ordered Zr0.75Ti0.25O2 (Amm2) by rigid-ion Morse (force field) (remark: doubtful) => volume 10.8 Å³/atom
Ti (Fm-3m) by RPBE => volume 17.8 Å³/atom; vs measured: Ti (P63/mmc): volume = 17.64 Å³/atom (diffraction)